First-principles data

[WC] Si5Sn in Imm2, #44, on the lattice of GeSi5 (remark: doubtful: the gap is so narrow that the bands may be crossed or inverted): theoretical energy gap = 0.1 eV
[GW (G₀W₀@PBE)] C2SiSn in R3m, #160, on the lattice of PbSiC2: theoretical energy gap = 1.5 eV
[DFT (LDA)] Al8P4Sb3As in R3m, -1.5% biaxial strain in the (0001) plane: theoretical energy gap = 0.3 eV
[GLLB-SC] B3Ga4P7 in Cm, #8, +3% uniaxial strain along [001]: theoretical energy gap = 1.1 eV
[SCAN] AsGa4N3 in P3m1, #156: theoretical energy gap = 0.0 eV
[rSCAN] GeSi2 in P-3m1, -1.2% uniaxial strain along [1-100] (remark: doubtful: the k-points may have missed a band edge, or a crossing of bands): theoretical energy gap = 0.6 eV
[DFT-PBE] BScSe3 in I-4m2, #119, +3% biaxial strain in the (001) plane: theoretical energy gap = 0.0 eV
[hybrid DFT (HSE06)] Al2GaIn2P5 in R3m, #160, +3.6% uniaxial strain along [1-100]: theoretical energy gap = 1.7 eV
[DFT-PBE] α-PbO2-type stannic oxide in Pbcn, #60 (remark: doubtful): theoretical energy gap = 1.1 eV [measured: SnO2 (Pbcn): band gap 3.74 eV (film, optical transmission)]
[vdW-DF-C09] alpha-BFO: theoretical energy gap = 0.7 eV
[r2SCAN+rVV10] Zn5SSe3Te in Imm2: theoretical energy gap = 1.6 eV
[PBE+D3(BJ)] monoclinic barium bismuthate in C2/m, #12, +3% biaxial strain in the (100) plane: theoretical energy gap = 0.0 eV